| Formula | Symmetry | System | Method | Remark | Result | experimental value |
|---|---|---|---|---|---|---|
| Li₂CuO₂ | Immm | - | DFT-LDA | doubtful | net magnetic moment μ 0.18 μB per atom | saturation moment per atom 0.198 μB (single crystal, in a saturating field, 1.45 K, pulsed-field magnetization to 60 T) |
| InAlSb2 | P3m1 | -0.5% biaxial strain in the (0001) plane | PET-OMAD-S+D3(BJ) (machine-learned potential) | - | mean atomic volume 30.4 Å^3/atom | - |
| LiH | Fm-3m | -3.6% biaxial strain in the (111) plane | DFT (PBE) | - | E_strain 7.489 meV per atom; average in-plane normal stress (+ tensile, − compressive) -4.446 GPa | - |
| Pb₂HgI₆ | P3m1 | - | GLLB-SC | - | electron band mass 0.85 mₑ | - |